Formula	Space group	Case	Theory	Remark	Result	lab value
trigonal S4 Se3 Te1 Ti4	P3m1	isolated sheet, layer count 3	RPBE	-	work function φ 5.33 eV	-
orthorhombic ordered Si0.125Ge0.875	Cmm2	aluminum-for-germanium substitution (site 4 of 4), -1% biaxial strain in the (110) plane, 1/28 doping	DFT-PBE	doubtful: it includes the strain energy of another functional's geometry	energy of substitution 0.20 eV	-
rhombohedral ordered Ga0.5Al1.5O3	R3	germanium-for-gallium substitution, substitution level 1/4	HSE03	-	theoretical largest gap near EF 4.109 eV; theoretical occupied-unoccupied gap 1.106 eV; net spin magnetization integrated over the cell 1 μ_B; largest local spin magnetic moment μ_spin 0.222 μ_B	Ga0.5Al1.5O3 (alloy, R-3c): band gap 7.88 eV (film, XPS energy-loss onset)
trigonal Ga3 In1 S2 Se2	P3m1	tin-for-indium substitution, substitution level 1/4	r²SCAN+rVV10	doubtful: it includes the strain energy of another functional's geometry	energy of substitution 1.71 eV	-
tetragonal Hf2 O8 Si1 Zr1	I-4	-	PBE0	doubtful: it includes the strain energy of another functional's geometry	energy of mixing ΔE_mix (reference states: HfSiO4 and HfZrO4, both in space group I41/a) 1.102 meV atom⁻¹	-
trigonal C3 Hf1 Nb1 Ta1	P3m1	neutral carbon interstitial, 24-site supercell	DFT-PBE	-	DOS within ~0.4 eV of EF 0.275 states/eV per atom	-
monoclinic Hf1 O8 Ti2 Zr1	P2	neutral copper interstitial defect, 36-site supercell	DFT-PBE	-	max. displacement of host atoms 0.109 Å	-
monoclinic Ga1 In5 Se6	Cm	-	r²SCAN+D3(BJ)	-	a-axis lattice constant 20.37 Å; unit cell dimension b 3.974 Å; cell parameter along the c axis 9.549 Å; mass density 5.385 g/cc; average nearest-neighbor distance 2.594 Å; lattice parameter β (conventional cell) 116.9 deg	-
Se2 Zr1	-	isolated sheet	DFT-PBE	-	theoretical VBM–CBM gap 0.39 eV	-
tetragonal ordered In0.2Ga0.8	P4/nbm	(100) surface plane, thickness t = 5.7 Å	DFT-PBEsol	-	average nearest-neighbor distance 2.671 Å; distance between the top and bottom atomic planes of the slab 4.549 Å; min. internuclear distance 2.589 Å	-
gray tin (Sn)	-	-	DFT-PBE	-	DOS within ~0.4 eV of EF 0.106 states/eV per atom; G_VRH 20.54 GPa; isotropic Young's modulus in the Voigt–Reuss–Hill (VRH) scheme 51.74 GPa; elastic tensor component C11 55.15 GPa; elastic tensor component C12 26.24 GPa; elastic tensor component C44 25.99 GPa	C11 69 GPa (cubic, single crystal), C12 29.3 GPa (gray tin), C44 36.2 GPa (semiconducting form); Sn (tetragonal, I41/amd): shear modulus 18.4 GPa; Sn (β (tetragonal), I41/amd): Young's modulus 44 GPa
alpha-PbO2-type GeO2	-	hydrogen-for-oxygen substitution, substitution level 1/16	DFT-r2SCAN	-	a-axis lattice constant 4.362 Å; unit cell dimension b 5.389 Å; cell parameter along the c axis 4.794 Å; average bond length at the dopant site (3 nearest neighbors) 1.996 Å; volume change per atom 2.379 %	-
trigonal S2 Se2 Sn1 W1	P3m1	vanadium-for-tungsten substitution, substitution level 1/4	r²SCAN+rVV10	-	DOS within ~0.4 eV of EF 0.199 states/eV per atom	-
NiCu2	I4/mmm	(001) surface, 21.1 Å film	DFT-PBEsol	-	theoretical VBM–CBM gap 0.00 eV	-
orthorhombic WTe2	-	isolated sheet, 1-layer slab	rev-vdW-DF2	-	work function φ 4.63 eV	WTe2 (Pmn21): work function 4.9 eV ((001) face, laser ARPES)
orthorhombic B1 N1	Fmm2	isolated sheet, layer count 5	DFT (LDA)	-	E_vac − E_VBM 5.98 eV	-
AlB2-type HfB2	-	-	revPBE	-	DOS within ~0.4 eV of EF 0.095 states/eV per atom	-
tetragonal Ca1 I1 Sb1 Sr1	P4/mmm	(110) surface plane, thickness t = 13.2 Å	WC	doubtful: it includes the strain energy of another functional's geometry	γ_surf 0.27 J/m²	-
monoclinic Hf1 S8 Ti2 Zr1	Pm	tantalum-for-titanium substitution (site 1 of 2), substitution level 1/4	DFT-r2SCAN	-	net spin magnetization integrated over the cell 0.937 μ_B; largest local spin magnetic moment μ_spin 0.403 μ_B	-
triclinic C4 Ca1 Cd3 O12	P-1	-	DFT-r2SCAN	-	enthalpy of formation -1.73 eV per atom	-
D0a TaNi3	-	(100) surface plane, thickness t = 8.4 Å	vdW-DF-cx	-	DOS within ~0.2 eV of EF 0.663 states/eV per atom	-
C54-TiSi2	-	(100) surface plane, thickness t = 4.8 Å	DFT-PBE	-	DOS within ~0.2 eV of EF 0.633 states/eV per atom	-
Au	Fm-3m	neutral H interstitial, 27-atom cell	DFT (LDA)	doubtful	DOS within ~0.4 eV of EF 0.278 states/eV per atom	-
zinc blende InSb	-	neutral indium vacancy, 32-atom supercell, Sb-rich conditions	DFT-PBE	-	formation energy 2.12 eV	-